Simulation summary

With DFT-HSE06, we obtain for Li2In2S3Se (C2) a mean distance from the Li site to its 4 nearest neighbours of 2.473 Å.
Calculations on BaNiSn2Ge (I4mm) with DFT-r2SCAN yield a resistivity times mean free path, ρλ (along c) of 23.81 10⁻¹⁶ Ω m².
With DFT-PBEsol, we obtain for KLi5Bi2 (P3m1) (remark: without LO-TO splitting) a highest zone-center phonon frequency of 419 cm⁻¹.
With DFT-PBEsol, we obtain for In2Al2NAs3 (P3m1) (at the lattice parameters of In2Al2NP3) a lowest optical phonon at the zone centre (negative if imaginary) of 27.19 cm⁻¹.
Calculations on C6Br4O6Ru2 (C2/m) (at 2 GPa) with r²SCAN+D3(BJ) yield a longest distance from Ru to its first shell of neighbours of 1.899 Å and a change in volume of -10.32 %.
Calculations on GeSi7C2 (R3m) with PET-MAD-S 1.6 (machine-learned potential) yield a formation energy of 0.31 eV per atom.
Calculations on K2Li2TiTe4 (C222) with r²SCAN+D3(BJ)-ATM yield a formation energy of -1.14 eV per atom.
Calculations on PbSWO6 (P3) with rMS-RPBEl yield a formation energy of -1.39 eV per atom.
Calculations on SrTaN2 (R-3m) with DFT-HSE06 yield a density of states within about 0.2 eV of the Fermi level of 0.278 states/eV per atom and a mean Fermi velocity of 6.811 10⁵ m/s.
Calculations on Zr2As (I4/mmm) (at 4 gigapascals) with DFT-r2SCAN yield a lattice constant a of 3.904 Å, a lattice constant c of 15.08 Å, a density of 7.438 g/cm³, a mean distance to the nearest neighbour of 2.755 Å, a shortest distance from As to its first shell of neighbours of 2.753 Å and a longest distance from As to its first shell of neighbours of 2.856 Å.
With HISS, we obtain for Pb2SeTe (P4/nmm) ((001) plane strained biaxially by +2.4%, remaining dimensions unchanged) a lowest optical phonon at the zone centre (negative if imaginary) of -64.72 cm⁻¹.
Calculations on BaCaS2 (P63/mmc) with HISS yield a lowest optical phonon at the zone centre (negative if imaginary) of 60.51 cm⁻¹.
Calculations on CdZn2STe2 (I-4m2) (+3% uniaxial deformation along [001], cell otherwise fixed) with DFT-PBEsol (remark: without LO-TO splitting) yield a highest zone-center phonon frequency of 249 cm⁻¹.
With DFT-r2SCAN, we obtain for CrB-type ScSi (under uniaxial strain of -3% in the [010] direction) a lowest optical phonon at the zone centre (negative if imaginary) of 201.3 cm⁻¹.
With DFT-r2SCAN, we obtain for ZnCu2 (Fd-3m) a volume of 12.8 Å³ per atom.
With rev-vdW-DF2, we obtain for CTe2 (Pa-3) (at 3 gigapascals) (remark: doubtful: the differences between the cells may be largely numerical noise or rounding; without LO-TO splitting) a highest zone-center phonon frequency of 1051 cm⁻¹.
Calculations on Sc2AuIn (P4/mmm) (at 1 gigapascals) with HSE03 yield a density of states within about 0.2 eV of the Fermi level of 0.433 states/eV per atom.
With DFT-PBEsol, we obtain for BaCaMg2In2 (P-3m1) an elastic constant C33 of 46.86 GPa, an elastic constant C44 of 17.50 GPa, a Drude plasma energy (mean over directions) of 3.229 eV, a Drude plasma energy (in the basal plane) of 3.311 eV, a Drude plasma energy (along c) of 3.061 eV and a resistivity times mean free path, ρλ (mean over directions) of 23.95 10⁻¹⁶ Ω m².
With DFT-r2SCAN, we obtain for MgZr2N (C2/m) (remark: doubtful) a volume of 18.0 Å³ per atom.
Calculations on AsSeBr (P63mc) with r²SCAN+D3(BJ) (remark: without LO-TO splitting) yield a highest zone-center phonon frequency of 272 cm⁻¹.
Calculations on Al2SeS (P3m1) with HSE06+D3 (remark: without LO-TO splitting) yield a highest zone-center phonon frequency of 486 cm⁻¹.
With B1WC, we obtain for Ba2CN2F2 (P-3m1) (at the lattice parameters of Sr2CN2F2) a theoretical smallest direct gap of 5.565 eV.
With DFT-PBEsol, we obtain for Be2Zn2Se3S (Cm) a bulk modulus of 75 GPa.
With DFT-PBEsol, we obtain for Cu2ZnSiS2Te2 (C2) (ε_biax = -1.5% in the (001) plane) a lowest optical phonon at the zone centre (negative if imaginary) of 61.80 cm⁻¹.
Calculations on BaPtTe (P63/mmc) with PET-OMAD-S (machine-learned potential) yield a volume of 28.2 Å³ per atom.
Calculations on Na2SrSbF (P4/mmm) with DFT-HSE06 yield a volume of 23.5 Å³ per atom.
With DFT (LDA), we obtain for HfAl5 (Cmmm) (remark: doubtful: it includes the strain energy of another functional's geometry) a formation energy of -0.22 eV per atom.
With PET-OMat-S (machine-learned potential), we obtain for SmNi2P2 (Fmmm) a formation energy of -1.02 eV per atom.
With DFT-r2SCAN, we obtain for BeZn2Se3 (Imm2) a volume of 20.8 Å³ per atom.
Calculations on ZrAl7 (Fm-3m) with DFT-r2SCAN yield a volume of 16.8 Å³ per atom.
Calculations on Pb3SeTe2 (Immm) (ε_biax = +2% in the (001) plane) with DFT (LDA) yield a volume of 32.0 Å³ per atom.
As measured, Ta2Se (P4/nmm) has a volume of 18.67 Å³/atom (diffraction). With r²SCAN+D3(BJ), we obtain for Ta2Se (P4/nmm) a volume of 18.7 Å³ per atom.